ZrSi2-type HfSi<sub>2</sub> (110) surface, d<sub>slab</sub> = 7.1 Å; PW91; E<sub>vac</sub> − E<sub>F</sub>: 2.98 eV [experiment: HfSi2 (Cmcm): work function 4.51 eV (298 K)]
hexagonal TiCrP (10-10) surface (P-62m), d<sub>slab</sub> = 5.5 Å; DFT (r2SCAN) (remark: doubtful); E<sub>vac</sub> − E<sub>F</sub>: 4.01 eV
TiP (P63/mmc), (11-20) surface, 5.2 Å film; DFT-LDA; E<sub>vac</sub> − E<sub>F</sub>: 4.61 eV
HfWN2 (P-6m2), (11-20) surface, 7.4 Å film; DFT (PBE); E<sub>vac</sub> − E<sub>F</sub>: 4.21 eV
hexagonal MoP (11-20) surface (P-6m2), d<sub>slab</sub> = 6.4 Å; r2SCAN+rVV10; E<sub>vac</sub> − E<sub>F</sub>: 4.67 eV
CrI2 (Cmc21), sheet, 4 layers; DFT-LDA (remark: doubtful); E<sub>vac</sub> − E<sub>F</sub>: 4.25 eV
MgTiAgTl, (110) film, about 10 Å thick; DFT (PBE); E<sub>vac</sub> − E<sub>F</sub>: 4.09 eV
PtSeTe (P3m1), (11-20) surface, 7.8 Å film; DFT (PBEsol); E<sub>vac</sub> − E<sub>F</sub>: 5.06 eV
L12 Pd<sub>3</sub>Fe (111) surface, d<sub>slab</sub> = 8.8 Å; revPBE; E<sub>vac</sub> − E<sub>F</sub>: 4.75 eV
orthorhombic CaHfSi<sub>2</sub> (010) surface (Amm2), d<sub>slab</sub> = 8.0 Å; DFT (PBEsol); E<sub>vac</sub> − E<sub>F</sub>: 3.20 eV
B2 PdCu (110) surface (Pm-3m), d<sub>slab</sub> = 6.4 Å; DFT (PBE); E<sub>vac</sub> − E<sub>F</sub>: 5.02 eV
SiC (P63/mmc), (10-10) surface, 9.9 Å film; DFT-LDA; E<sub>vac</sub> − E<sub>F</sub>: 6.17 eV [experiment: SiC (hexagonal (listed as wurtzite), P63mc): work function 4.4 eV]
orthorhombic HfTiSi<sub>4</sub> (110) surface (F222), d<sub>slab</sub> = 8.5 Å; DFT (PBEsol); E<sub>vac</sub> − E<sub>F</sub>: 4.17 eV
orthorhombic Ta<sub>2</sub>AsP (010) surface (Imm2), d<sub>slab</sub> = 6.8 Å; DFT (PBE); E<sub>vac</sub> − E<sub>F</sub>: 4.75 eV
orthorhombic CdZn<sub>3</sub>S<sub>4</sub> (010) surface (Amm2), d<sub>slab</sub> = 9.3 Å; DFT-LDA; E<sub>vac</sub> − E<sub>F</sub>: 4.80 eV
hexagonal TaWN<sub>2</sub> (11-20) surface (P-6m2), d<sub>slab</sub> = 4.4 Å; DFT (PBEsol); E<sub>vac</sub> − E<sub>F</sub>: 4.13 eV
LiAg, (110) thin film, thickness ≈ 11 Å, Zn substituted for the outermost Li; DFT (r2SCAN); E<sub>vac</sub> − E<sub>F</sub>: 4.27 eV
Cu2NiSn (P21/m), (010) surface, 6.4 Å film; DFT (r2SCAN); E<sub>vac</sub> − E<sub>F</sub>: 4.71 eV
trigonal InBP<sub>2</sub> (11-20) surface (P3m1), d<sub>slab</sub> = 5.5 Å; PBE+D3(BJ); E<sub>vac</sub> − E<sub>F</sub>: 4.95 eV
HfSn<sub>3</sub>Te<sub>6</sub>S<sub>2</sub>, two-dimensional crystal; DFT (PBEsol); E<sub>vac</sub> − E<sub>F</sub>: 5.18 eV
HfSe, (11-20) film, about 9 Å thick; LDA+SOC; E<sub>vac</sub> − E<sub>F</sub>: 3.84 eV
orthorhombic V<sub>3</sub>Ga (010) surface (Cmmm), d<sub>slab</sub> = 4.2 Å; DFT (PBE); E<sub>vac</sub> − E<sub>F</sub>: 4.49 eV
MnFeB2 (Pmc21), (010) surface, 12.1 Å film; DFT (PBE); E<sub>vac</sub> − E<sub>F</sub>: 4.61 eV
hexagonal Sc<sub>2</sub>CuGeN<sub>4</sub> (11-20) surface (P-6m2), d<sub>slab</sub> = 5.1 Å; DFT (PBEsol); E<sub>vac</sub> − E<sub>F</sub>: 4.12 eV
MoN, (11-20) film, about 9 Å thick; DFT (PBE); E<sub>vac</sub> − E<sub>F</sub>: 4.33 eV
monoclinic CoGe (100) surface, d<sub>slab</sub> = 17.4 Å; DFT (PBE); E<sub>vac</sub> − E<sub>F</sub>: 4.46 eV
Sn<sub>3</sub>SiS<sub>8</sub>, substitutional Sb on the Sn site (site 2 of 2) in a sheet, 1 out of 6; DFT (PBE); E<sub>vac</sub> − E<sub>F</sub>: 5.71 eV
Sc<sub>3</sub>In, (111) thin film, thickness ≈ 8 Å, Cd substituted for the outermost In; DFT-LDA; E<sub>vac</sub> − E<sub>F</sub>: 3.95 eV
FeTi2S4 (C2/m), (001) surface, 5.1 Å film; DFT (r2SCAN); E<sub>vac</sub> − E<sub>F</sub>: 5.24 eV
tetragonal Zr<sub>2</sub>CN (100) surface (P4/nmm), d<sub>slab</sub> = 4.9 Å; DFT (PBEsol); E<sub>vac</sub> − E<sub>F</sub>: 3.18 eV
orthorhombic VPtNi (010) surface (Imm2), d<sub>slab</sub> = 3.7 Å; RPBE; E<sub>vac</sub> − E<sub>F</sub>: 4.17 eV
hexagonal NbSe<sub>2</sub> (P6<sub>3</sub>/mmc), two-dimensional crystal, 2-layer; DFT-LDA; E<sub>vac</sub> − E<sub>F</sub>: 5.84 eV [experiment: NbSe2 (P63/mmc): work function 5.9 eV]